DFT results

According to DFT (r2SCAN), SmRuGe (#129) (on the lattice of SmFeGe) has a net magnetic moment of 2.1 μB per atom.

According to DFT-PBEsol, OsPt₆Ni (#123) has a bulk modulus of 294 GPa.

According to PBEsol+DMFT, TiTa₂C (#65) (on the lattice of ZrTa2C) has a largest lasting moment of a d shell in the paramagnet of 0.191 μB, a largest instantaneous moment of a d shell of 1.584 μB and a mass enhancement of the quasiparticles of 1.130.

At the DFT (LDA) level, IF5 (Cmc21) (+1% biaxial strain in the (001) plane) shows a volume of 14 Å³ per atom. When unstrained IF5 (C2/c) is measured, the volume is 15.91 Å³/atom (diffraction).

According to DFT (r2SCAN), Zr₆W (#148) has a formation energy of 0.1 eV per atom.

According to HSE03, La2W (I4/mmm) has a volume of 30 Å³ per atom.

According to HSE06+D3, WSBr₄ (#2) (at 0.5 GPa) has a mean electron effective mass of 3.27 electron masses.

According to MACE-MPA-0+D3(BJ) (machine-learned potential), Ga₆As₅Sb (#156) (on the lattice of Al6As5Sb) has a bulk modulus of 70 GPa.